Q: What does PBEsol give for spinel nickel germanate (temperature: 300)?
A: The τ_4ph⁻¹/τ_tot⁻¹ of heat-carrying modes (300 K, BTE, PBEsol) is 3.4 % and the PBEsol BTE phonon MFP at 50% thermal conductivity accumulation at 300 K is 150.3 nm.

Task: estimate the r²SCAN result for Ni2P2Sr [Immm].
Answer: E_f -0.86 eV per atom

Q: What does r2SCAN+rVV10 give for the (10-10) facet of Al3Cl12Y [P3112]?
A: The specific surface energy is 0.11 J/m2.

Q: What does rev-vdW-DF2 give for Te5Ti [Cmcm]?
A: The E_f is -0.35 eV per atom.

Q: What does HSE06 give for AgGa2LiS4 [I-4]?
A: The cell volume per atom is 20.9 Å³/atom.

Q: What does HSE06 with independent particles, at long wavelengths give for AgF6Zr [I4/m] (wavelength: 193)?
A: The independent-particle refractive index n(λ → ∞) from the HSE06 band structure is 1.46 and the HSE06 independent-particle birefringence in the long-wavelength limit is 0.062.

Q: What does r2SCAN+U give for BCu2GaO5 [P21/c]?
A: The E_f is -1.71 eV per atom.

Task: estimate the r2SCANh result for HfSiO4 [I41/amd].
Answer: E_f -3.48 eV per atom
As measured, it has a formation enthalpy of -2050.6 kJ/mol (hafnon (zircon structure), 298 K, drop solution calorimetry).

Q: What does r²SCAN give for Fe4Ti5V [P4/mmm]?
A: The cell volume per atom is 13.3 Å³/atom.

Q: What does r2SCAN+U with independent particles and r2SCAN+U's gap, at 589 nm give for tetragonal spinel Cu2GeO4?
A: The birefringence Δn at 589 nm for a photon energy below the direct gap is 0.488 and the refractive index n at 589 nm (below the direct band gap) is 2.40.

Task: estimate the r²SCAN result for O6SnTi2 [P-31m].
Answer: max. principal κ_L (300 K, BTE, r2SCAN) 8.29 W m-1 K-1

Q: What does r2SCANh give for CeZr6O14 [Pmm2]?
A: The E_f is -3.73 eV per atom.

Q: What does strained cells' levels (r2SCAN, without spin-orbit coupling) give for Ga2MgN2 [R-3m]?
A: The hole deformation potential is 5.1 eV.

Task: estimate the r2SCAN+U result for BiINiO6 [P312].
Answer: incompressibility 139 GPa

Q: What does r2SCAN+rVV10 give for the (100) facet of Bi2CdSr [I4/mmm]?
A: The specific surface energy is 0.69 J/m2.

Task: estimate the r2SCAN+rVV10 result for NaLaSe4 [P4/nbm].
Answer: density 5.16 g cm⁻³, formation energy ΔE_cp relative to the most competing phases 14 meV atom⁻¹ and E_coh per atom 4.04 eV per atom

Q: What does r²SCAN give for the (103) facet of AlMn2 [I4/mmm]?
A: The specific surface energy is 1.51 J/m2.

Q: What does r2SCAN+rVV10 give for the (501) surface of In5SnSb3Te [C2221]?
A: The specific surface energy is 0.55 J/m2.

Task: estimate the DD-RSH-CAM with spin-orbit coupling result for Cu2BeSiTe4 [I-4].
Answer: calculated DD-RSH-CAM minimum direct gap minus fundamental gap 0.40 eV

Task: estimate the HSE06+D3 result for cinnabar-type cadmium telluride.
Answer: cell volume per atom 29.6 Å³/atom
As measured, CdTe (F-43m) has a volume of 34.01 Å³/atom (diffraction).

Q: What does r²SCAN give for the (112) facet of ScVO4 (scandium vanadate) [Cmcm]?
A: The specific surface energy is 0.65 J/m2.

Task: estimate the r²SCAN result for the (001) facet of Na2TeO3 (sodium tellurite) [P21/c].
Answer: specific surface energy 0.30 J/m2

Q: What does r²SCAN give for the (010) facet of Ca2LaRh [Cmcm]?
A: The specific surface energy is 0.48 J/m2.

Task: estimate the HSE06 result for Cd2Sb2O7 [Fd-3m].
Answer: total (electronic + ionic) dielectric constant 13.8

Q: What does r²SCAN give for the (111) facet of fcc yttrium [Fm-3m]?
A: The specific surface energy is 1.03 J/m2.

Q: What does r²SCAN give for the (001) facet of InPPd5 [P4/mmm]?
A: The specific surface energy is 1.43 J/m2.

Task: estimate the r2SCAN, of the electrons alone, at long wavelengths result for Ge3Mg2O8 [C2/m].
Answer: birefringence 0.146 and real part of the refractive index 1.815

Q: What does isotropic Eliashberg theory in r2SCAN give for Mg2OZr4 [C2/m]?
A: The superconducting T_c within the isotropic approximation to Eliashberg theory is 1.9 K.

Task: estimate the PBEsol, with HSE06's band energies result for Bi2O6Sr [P-31m].
Answer: product of the electron mobility and the 3/2 power of the relative DOS effective mass 21 cm²/Vs and c-axis electron mobility (tetragonal, trigonal or hexagonal) 51 cm²/Vs

Task: estimate the r²SCAN result for Lu2Ge2O7 (lutetium pyrogermanate) [C2/m].
Answer: cell volume per atom 13.6 Å³/atom
When Lu2Ge2O7 (P41212) is measured, the volume is 12.57 Å³/atom (diffraction).

Q: What does r²SCAN give for Pd7Se2 [P21/c]?
A: The mean interband contribution to Im ε between 800 and 2500 nm is 40.2, the mean absorption cross section per unit volume of a small sphere in water at wavelengths from 700 to 1350 nm is 5.6 μm² per μm³ and the mean absorption cross section per unit volume of a small sphere in water at wavelengths from 400 to 700 nm is 16.9 μm² per μm³.

Task: estimate the r²SCAN result for the (103) facet of Ag2CdSiTe4 [I-42m].
Answer: specific surface energy 0.32 J/m2